crystal  space group  system  theory  remark  result  experimental value
Ca2 P3 Pd2 Pt2  I4̄m2  -  r²SCAN+SOC  -  electronic density of states near the Fermi level (within about 0.2 eV) 0.385 states/eV per atom  -
L12 TiPd₃  -  +2.4% biaxial strain parallel to (111)  mBEEF  doubtful: the average over energy may be far from the value at the Fermi level itself, and can even change the other way  electronic density of states near the Fermi level (within about 0.2 eV) 0.438 states/eV per atom; mean Fermi speed 2.417 10⁵ m/s  -
Al1 Au1 Ti1  P6₃/mmc  -1.5% biaxial strain parallel to (101̄0)  MS-PBEl  -  electronic density of states near the Fermi level (within about 0.2 eV) 0.835 states/eV per atom; elastic strain energy 5.582 meV/atom; mean in-plane stress σ_∥ (positive = tensile) -3.773 GPa  -
beta-MoGe2  I4/mmm  +1.2% biaxial strain in the (100) plane  MS2  -  electronic density of states near the Fermi level (within about 0.2 eV) 0.196 states/eV per atom; mean Fermi speed 3.877 10⁵ m/s  -
Ta2 Te3  C2/m  +0.5% biaxial strain parallel to (001)  rev-vdW-DF2  -  electronic density of states near the Fermi level (within about 0.2 eV) 0.458 states/eV per atom; elastic strain energy 0.289 meV/atom; mean in-plane stress σ_∥ (positive = tensile) 0.420 GPa  -
B1 CdTe  -  -  PBEsol  -  electronic density of states near the Fermi level (within about 0.2 eV) 0.470 states/eV per atom; mean Fermi speed 5.902 10⁵ m/s  -
Ta2Fe3Al  P4/mmm  -  OFR2  -  electronic density of states near the Fermi level (within about 0.2 eV) 0.606 states/eV per atom; near-E_F spin polarization 70.17 %; maximum atom-resolved spin moment 1.207 μ_B  -
C2 N3 Ta2 Ti3  P3m1  -  LAK  -  electronic density of states near the Fermi level (within about 0.2 eV) 0.756 states/eV per atom  -
YRh2AlGe  P4/nmm  -  LDA (VWN)  -  electronic density of states near the Fermi level (within about 0.2 eV) 0.571 states/eV per atom  -
Ca1 Ir1 La1 Zn1  Amm2  -2.25% [001] uniaxial strain  HSEsol+SOC  -  electronic density of states near the Fermi level (within about 0.2 eV) 0.516 states/eV per atom; mean Fermi speed 4.114 10⁵ m/s; elastic strain energy 2.423 meV/atom; tension-positive uniaxial stress -1.419 GPa  -
Ru1 Sc1 Zn5  P4/mmm  ε_biax = +2.4% in the (001) plane, all other strains zero  PBEsol  -  electronic density of states near the Fermi level (within about 0.2 eV) 0.622 states/eV per atom; elastic strain energy 10.92 meV/atom; mean in-plane stress σ_∥ (positive = tensile) 4.211 GPa  -
Cd2 Hg3 S5  R3m  -  rev-vdW-DF2  -  electronic density of states near the Fermi level (within about 0.2 eV) 0.050 states/eV per atom  -
HfCuIr2Co2Al2  P-4m2  +1.5% biaxial strain in the (001) plane  BLYP  -  electronic density of states near the Fermi level (within about 0.2 eV) 0.373 states/eV per atom  -
Na1 Sn1 Te2  I4/mcm  -  PBEsol  -  electronic density of states near the Fermi level (within about 0.2 eV) 0.259 states/eV per atom  -
CoAg6  R-3m  -  LDA  -  electronic density of states near the Fermi level (within about 0.2 eV) 0.581 states/eV per atom; near-E_F spin polarization -52.28 %; maximum atom-resolved spin moment 1.706 μ_B  -
Ca1 Rh3 Sn2  P6/mmm  -  WC  doubtful  electronic density of states near the Fermi level (within about 0.2 eV) 0.397 states/eV per atom  -
Rh2PbAs  Pmc21  on the lattice of Rh2GeAs  HSE06  -  electronic density of states near the Fermi level (within about 0.2 eV) 0.138 states/eV per atom  -
Ba1 Cu2 Si1  P6₃/mmc  -  LDA  -  electronic density of states near the Fermi level (within about 0.2 eV) 0.383 states/eV per atom  -
Ga1 In3 N3 Sb1  P3m1  -  LAK  -  electronic density of states near the Fermi level (within about 0.2 eV) 0.172 states/eV per atom  -
Ba1 Bi1 O6 Pt1  P312  -  PBEsol  -  electronic density of states near the Fermi level (within about 0.2 eV) 0.815 states/eV per atom  -
WMo2Ni  R-3m  -  HSEsol  -  electronic density of states near the Fermi level (within about 0.2 eV) 0.656 states/eV per atom; mean Fermi speed 5.528 10⁵ m/s  -
Ge1 Ni4 Ti1 Zn2  P4/mmm  -  r2SCAN  -  electronic density of states near the Fermi level (within about 0.2 eV) 0.579 states/eV per atom  -
Fe1 Ni2 Ta1  P4/mmm  -  HSE06  -  electronic density of states near the Fermi level (within about 0.2 eV) 0.213 states/eV per atom; near-E_F spin polarization -83.17 %; maximum atom-resolved spin moment 2.056 μ_B  -
AlB2-type CrB₂  -  +1% biaxial strain parallel to (0001)  r2SCAN  -  electronic density of states near the Fermi level (within about 0.2 eV) 0.312 states/eV per atom; mean Fermi speed 4.169 10⁵ m/s; near-E_F spin polarization 61.67 %; maximum atom-resolved spin moment 2.045 μ_B  CrB2 (P6/mmm): ordered moment 0.5 μB (for Cr, in a cycloidal order, by neutron scattering, on a very thin sample)
Hg1 Na1  Pm3̄m  -  rSCAN  -  electronic density of states near the Fermi level (within about 0.2 eV) 0.405 states/eV per atom; mean Fermi speed 10.81 10⁵ m/s  -
Ni2PtAl3  Cmmm  -  r²SCAN+rVV10  -  electronic density of states near the Fermi level (within about 0.2 eV) 0.378 states/eV per atom  -
Co1 Fe3  Immm  -  r2SCAN  -  electronic density of states near the Fermi level (within about 0.2 eV) 0.368 states/eV per atom; mean Fermi speed 5.265 10⁵ m/s; near-E_F spin polarization -32.70 %; maximum atom-resolved spin moment 2.842 μ_B  -
Nb1 Ru3 Ta2  P4/mmm  pressurized to 5 GPa  r2SCAN  -  electronic density of states near the Fermi level (within about 0.2 eV) 0.650 states/eV per atom  -
Ir3 Mo1 Pt4  I4/mmm  -  vdW-DF  -  electronic density of states near the Fermi level (within about 0.2 eV) 1.179 states/eV per atom  -
Eu2MnH6  P-3m1  -  PBEsol  -  electronic density of states near the Fermi level (within about 0.2 eV) 1.558 states/eV per atom; near-E_F spin polarization 91.34 %; G_Hill 39.93 GPa; Hill-averaged Young's modulus 99.50 GPa; elastic constant C11 137.7 GPa; elastic constant C12 35.38 GPa  -
Cu7 Sn3  C2/m  -1.5% [001] uniaxial strain  HSE06  -  electronic density of states near the Fermi level (within about 0.2 eV) 0.250 states/eV per atom  -
YInSTe  R-3m  -  rev-vdW-DF2  -  electronic density of states near the Fermi level (within about 0.2 eV) 0.074 states/eV per atom  -